DFT results

## tetragonal GaAl₄Ni in P4/mmm
TM results
volume: 16.2 Å³ per atom

## rhombohedral GaAuNiSr in R3m
HSE06 hybrid DFT results
formation energy: -0.45 eV per atom

## In3Ga2AlP2As4 in P1
DFT (PBEsol) results
volume: 24.3 Å³ per atom

## CaYPt2 in C2
r²SCAN+SOC results
density of states within about 0.4 eV of the Fermi level: 0.447 states/eV per atom

## famatinite (Cu₃SbS₄)
r²SCAN+SOC results
remark: doubtful: it includes the strain energy of another functional's geometry
formation energy: -0.33 eV per atom
experimental value: formation enthalpy = -248 kJ/mol (powder, 298 K, EMF)

## rhombohedral GaAgPdBa in R3m
r²SCAN+SOC results
formation energy: -0.49 eV per atom

## rhombohedral BiZn₃Sr₃As₂H₃ in R3
PET-OMAD-S (machine-learned potential) results
transverse speed of sound in a polycrystal: 2.305 km/s
elastic Debye temperature: 283.6 K

## AlNbO4 in I-4m2, started as I-4m2
r²SCAN+D3(BJ) results
remark: doubtful
mean electron effective mass: 0.57 electron masses

## rhombohedral silver gallium ditelluride in R3m
HSE06 hybrid DFT results
calculated band gap: 0.00 eV
experimental value: AgGaTe2 (I-42d): band gap = 1.32 eV

## La3YSc4Sb4 in I4mm
HISS results
volume: 27.7 Å³ per atom

## tetragonal Au₅PtCr₂ in I4/mmm
DFT-LDA results
remark: doubtful: it includes the strain energy of another functional's geometry
formation energy: 0.15 eV per atom

## rhombohedral ScMgSe₂ in R-3m
r2SCAN meta-GGA results
lowest optical phonon at the zone centre (negative if imaginary): 132.8 cm⁻¹
resistivity from phonons at 300 K (in the basal plane): 41.75 μΩ cm
resistivity from phonons at 300 K (along c): 68.92 μΩ cm
electron-phonon coupling constant λ: 0.409
electrons' mean free path at 300 K: 3.841 nm

## Sn2Pb2CGe3 in Pmm2
vdW-DF3-opt2 results
density of states within about 0.2 eV of the Fermi level: 0.218 states/eV per atom

## monoclinic Pt₂WMo₅ in C2/m
r2SCAN meta-GGA results
density of states within about 0.4 eV of the Fermi level: 0.789 states/eV per atom
highest zone-centre vibration of the computed cell: 228.4 cm⁻¹
energy of mixing from Mo3Pt and W3Pt in the P2/m structure: -3.468 meV/atom

## tetragonal AuKS₂ in P4/mbm
DFT (PBEsol) results
static dielectric constant: 9.8

## cubic TiRu₂Nb in Fm-3m
HSE06 hybrid DFT results
density of states within about 0.2 eV of the Fermi level: 0.469 states/eV per atom
mean Fermi velocity: 4.581 10⁵ m/s